First-principles data

| Compound | Space group | System | experiment | Method | Remark | Result |
|---|---|---|---|---|---|---|
| Co3 La1 Pd2 | Cmmm | -3% [010] uniaxial strain | - | hybrid DFT (HSE06) | - | computed electronic band gap 0.00 eV |
| Ba1 Hg1 O2 | P63/mmc | - | - | DFT (LDA) | doubtful: it includes the strain energy of another functional's geometry | formation energy from the elements -1.84 eV per atom |
| Ba2AlTaO6 | P4/mmm | - | - | PBE0-1/3 | - | computed minimum direct energy gap 4.026 eV |
| Pb1 Te1 | P63/mmc | +1.2% isotropic strain within the (11-20) plane | unstrained Pb1 Te1 (phase not stated): band gap 0.32 eV (290 K, direct, at L point) | DFT (PBEsol) | - | computed electronic band gap 0.00 eV |
| InGaAsP | P-4m2 | -1.5% uniaxial strain along [001] | - | GFN1-xTB (tight binding) | without LO-TO splitting | highest Γ-point phonon frequency 350 cm-1 |
| Ga2Al3N5 | R3m | - | Ga2Al3N5 (alloy, P63mc): band gap 5.0 eV (film, 10 K, band-edge photoluminescence peak) | HSE12+SOC | - | computed minimum direct energy gap 4.606 eV |
| Ni1 Ti1 | P21/m | -1% [100] uniaxial strain | Ni1 Ti1 (P21/m): a = 2.898, b = 4.108, c = 4.646 Å (on the paper's own axes); unstrained Ni1 Ti1 (martensite, P21/m): density 6.45 g/cm³ | DFT (PBEsol) | - | lattice parameter a 2.855 Å; b lattice parameter 3.987 Å; lattice constant c 4.872 Å; calculated density 6.684 g/cm^3; nearest-neighbor distance averaged over all atoms 2.511 Å; d_min(Ni–first shell) 2.511 Å |
| Mo1 Si1 Ti1 | Fmmm | - | - | DFT (PBEsol) | - | formation energy from the elements -0.61 eV per atom |
| B20 RuGe | - | +0.75% isotropic strain within the (111) plane | unstrained RuGe (B20 cubic, P213): band gap 0.15 eV (ceramic, electrical resistivity) | hybrid DFT (HSE06) | - | computed minimum direct energy gap 0.706 eV; E_strain 2.148 meV/atom; mean in-plane normal stress in the tension-positive convention 3.224 GPa |
| Al1 Ga3 O8 Ti1 | Cm | - | - | hybrid DFT (HSE06) | - | computed minimum direct energy gap 4.290 eV |
| MoTiSiGe3 | C2 | -0.75% biaxial strain in the (010) plane | - | BEEF-vdW | - | average volume per atom 15.2 Å³ per atom |
| Al1 Ga3 Ge4 Pt4 | P-43m | - | - | PET-MAD-S 1.6 (machine-learned potential) | - | arithmetic mean of the Voigt and Reuss shear moduli 20.56 GPa; Young's modulus (Voigt–Reuss–Hill average) 58.18 GPa; max. Γ phonon freq. (computed cell) 274.6 cm-1; mixing energy relative to PtAlGe and PtGaGe in the F-43m structure 0.240 meV/atom; νH 0.415; speed of sound (longitudinal, polycrystalline) 3.697 km/s |
| WAl2 | Cmcm | - | - | DFT (r2SCAN) | - | average DOS within approximately ±0.2 eV of the Fermi level 0.240 states/eV per atom |
| Rb1 S2 Y1 | P-3m1 | - | - | DFT (LDA) | - | formation energy from the elements -2.16 eV per atom |
| Au2 Ga1 Mn1 | Fm-3m | +2.4% [110] uniaxial strain | - | DFT (r2SCAN) | - | average volume per atom 16.4 Å³ per atom |
| Cu1 Hf3 Ni2 | P4/mmm | - | - | DFT (r2SCAN) | - | average DOS within approximately ±0.2 eV of the Fermi level 0.943 states/eV per atom |